Simulation summary

Ga2S3 (Fddd) by r²SCAN → lowest optical phonon at the zone centre (negative if imaginary) -69.60 cm⁻¹
Ir1 Ni1 Ta1 (P63/mmc, hexagonal) by SCAN+rVV10 → volume 13.5 Å³ per atom
Pt1 Ta2 Ti3 (R-3m, rhombohedral) by EAM (force field) → volume 17.9 Å³ per atom
Mn1 Pt1 Rh1 Ta1 (I-4m2, tetragonal) by PBEsol+DMFT → largest lasting moment of a d shell in the paramagnet 3.060 μB, largest instantaneous moment of a d shell 3.335 μB
SnHgS2 (P-3m1) by r²SCAN (remark: without LO-TO splitting) → highest zone-center phonon frequency 347 cm⁻¹
wurtzite GaN (P63mc, hexagonal), uniaxial strain ∥ [1-100]: -1.2% by GGA-PBEsol → volume 11.3 Å³ per atom [lab value: unstrained GaN (P63mc): volume = 11.52 Å³/atom (diffraction)]
Ba1 Cu1 S3 Y1 (Cmcm, orthorhombic), +1.12% [001]/[010] shear strain by GGA-PBEsol → computed smallest direct gap 1.262 eV
Ag1 Ti1 Zr4 (P4/mmm, tetragonal) by GGA-PBEsol → lowest optical phonon at the zone centre (negative if imaginary) 65.31 cm⁻¹, resistivity from phonons at 300 K (in the basal plane) 73.46 μΩ cm, resistivity from phonons at 300 K (along c) 154.2 μΩ cm, electron-phonon coupling constant λ 1.103, electrons' mean free path at 300 K 1.804 nm